Calculations on LiHfIrGe (No. 216) (strained +4.5% in shear between [001] and [110]) with DFT (PBEsol) yield a static relative permittivity of 27.1.
With hybrid DFT (HSE06), we obtain for Y2SeS2 (No. 15) a calculated E_gap of 2.31 eV.
With DFT (r2SCAN), we obtain for chalcopyrite CuBSe2 an average volume per atom of 16.9 A^3/atom.
Calculations on InGaAsBi (No. 156) with AM05 yield a lowest zone-centre optic mode frequency (negative when imaginary) of 34.89 cm^-1.
Calculations on ZnSiN2 (No. 166) with DFT (r2SCAN) yield a calculated E_gap of 2.91 eV.
Calculations on Mg4TaNbN6 (No. 8) (2.5 GPa) with hybrid DFT (HSE06) yield a calculated minimum direct band gap of 2.872 eV.
With PET-OMat-S (machine-learned potential), we obtain for Ga3AlPAs3 (No. 25) (+0.75% strain applied along the [010] axis) an energy relative to the unstrained structure of 0.438 meV per atom and a uniaxial normal stress (compression negative) of 0.791 GPa.
With MN12-L, we obtain for hexagonal CrSi2 ((0001)-plane biaxial strain: -1.5%, cell clamped out of plane) a calculated E_gap of 0.92 eV. Measurements on unstrained CrSi2 (C40, P6222) find a band gap of 0.35 eV (thermal gap, resistivity and Hall effect).
Calculations on L12 VIr3 with DFT (r2SCAN) yield an electrical resistivity at 300 K of 10.9 μΩ·cm.
With r2SCAN+D3(BJ), we obtain for Pt5S3Se5Te2 (P3m1) (at 4 GPa) a volume change of -8.762 %.
With DFT-LDA, we obtain for PtAg (No. 59) an E_form of 0.01 eV per atom.
With DFT (r2SCAN), we obtain for NiAu3 (No. 123) (ε_biax = -4.5% in the (001) plane) a calculated E_gap of 0.00 eV.
With mBEEF, we obtain for Hf2S (P63/mmc) an average volume per atom of 18.9 A^3/atom.
Calculations on ordered Sr0.5Ca0.5Hg2 (No. 8) with DFT (PBEsol) yield an average volume per atom of 25.8 A^3/atom.
Calculations on CaZn5S4Te2 (No. 156) with DFT (r2SCAN) yield a calculated minimum direct band gap of 0.657 eV.
Calculations on IrPd3Al4 (No. 123) with BLYP yield a calculated E_gap of 0.00 eV.
Calculations on CeOsSi3 (No. 107) with MACE-MPA-0 (machine-learned potential) yield an average volume per atom of 17.8 A^3/atom.
With DFT (r2SCAN), we obtain for 211 MAX phase V2AlC (+4.5% strain applied along the [1-100] axis) an a-axis lattice constant of 2.980 Å, a c of 12.96 Å, a density ρ of 4.820 g/cm^3, a mean nearest-neighbour (NN) spacing of 2.190 Å, a shortest bond length from C to its first coordination sphere of 2.009 Å and a longest C–neighbour distance in the first coordination sphere of 2.055 Å. In the lab, unstrained V2AlC (P63/mmc) shows a = 2.91, c = 13.14 Å (powder, XRD) and a density of 4.81 g/cm³ (polycrystal).
Calculations on VCrB (No. 46) with DFT-LDA yield an E_form of -0.53 eV per atom.
Calculations on YGe2 (No. 70) with BEEF-vdW yield an average volume per atom of 22.2 A^3/atom.
With HSE06+D3(BJ), we obtain for 1T-TaSe2 (+1% strain applied along the [1-100] axis) a lowest zone-centre optic mode frequency (negative when imaginary) of 163.4 cm^-1.
With DFT (r2SCAN), we obtain for HfCu2 (No. 191) an E_form of -0.14 eV per atom.
Calculations on In5NP2As2 (No. 160) (ε_biax = -0.8% in the (0001) plane) with r2SCAN+SOC yield an average volume per atom of 24.4 A^3/atom.
Calculations on CaAg2S2 (No. 164) with DFT-LDA (remark: without LO-TO splitting) yield a highest phonon wavenumber at q = 0 (without LO–TO splitting) of 270 cm^-1.
With DFT (r2SCAN), we obtain for Co3Pt6NiPd2 (No. 2) an average volume per atom of 14.1 A^3/atom.
Calculations on LiCaRuGa3 (R3m) (+1.5% biaxial strain in the (0001) plane, other dimensions held) with DFT (r2SCAN) yield a mean nearest-neighbour (NN) spacing of 2.713 Å, a shortest bond length from Ca to its first coordination sphere of 3.058 Å and a longest Ca–neighbour distance in the first coordination sphere of 3.306 Å.
With PET-OMat-S (machine-learned potential), we obtain for InGa3Al4P8 (No. 160) a compression modulus of 76 GPa.
Calculations on ordered Ge0.5Si0.5C (No. 187) (uniaxial strain ∥ [11-20]: +1%, transverse dimensions constant) with r2SCAN+rVV10 yield an energy relative to the unstrained structure of 2.245 meV per atom and a uniaxial normal stress (compression negative) of 4.909 GPa.
Calculations on Zr2FeRh (No. 65) with DFT (r2SCAN) yield a net magnetic moment μ of 0.20 μB/atom.
With CHGNet 0.3.0 (machine-learned potential), we obtain for GdNbO4 (No. 13) a lowest zone-centre optic mode frequency (negative when imaginary) of 87.70 cm^-1.
With DFT (PBEsol), we obtain for CaB2C2 (No. 58) a lowest zone-centre optic mode frequency (negative when imaginary) of 129.1 cm^-1.
With DFT (r2SCAN), we obtain for WRu3 (No. 59) a mean density of states in a window of roughly ±0.2 eV centred on EF of 0.960 states/eV per atom and a relative energy E_rel (reference: P63/mmc structure) of 16.78 meV per atom.